YZrN<sub>2</sub> [R-3m] by r²SCAN => frequency of the highest optical mode at q = 0 neglecting LO–TO splitting 544 cm-1
wolframite-type MnMoO<sub>4</sub> by r²SCAN+U => frequency of the highest optical mode at q = 0 neglecting LO–TO splitting 831 cm-1; vs expt.: MnMoO4 (C2/m): highest zone-centre phonon 944 cm⁻¹ (powder, Raman spectroscopy)
Ti2InN [P63/mmc] by r²SCAN => frequency of the highest optical mode at q = 0 neglecting LO–TO splitting 575 cm-1
Pr<sub>2</sub>BiN [P4/nmm] by r²SCAN => frequency of the highest optical mode at q = 0 neglecting LO–TO splitting 495 cm-1
FeHf<sub>7</sub>Zr<sub>8</sub>O<sub>32</sub> [I-42m] by r²SCAN => frequency of the highest optical mode at q = 0 neglecting LO–TO splitting 746 cm-1
CaLaNiFeO<sub>6</sub> [Pc] by r²SCAN => frequency of the highest optical mode at q = 0 neglecting LO–TO splitting 575 cm-1
Ni<sub>4</sub>Ga<sub>3</sub>Si [R3] by r²SCAN => frequency of the highest optical mode at q = 0 neglecting LO–TO splitting 397 cm-1
Sc<sub>4</sub>InN<sub>3</sub> [P6<sub>3</sub>/mmc] by r²SCAN => frequency of the highest optical mode at q = 0 neglecting LO–TO splitting 587 cm-1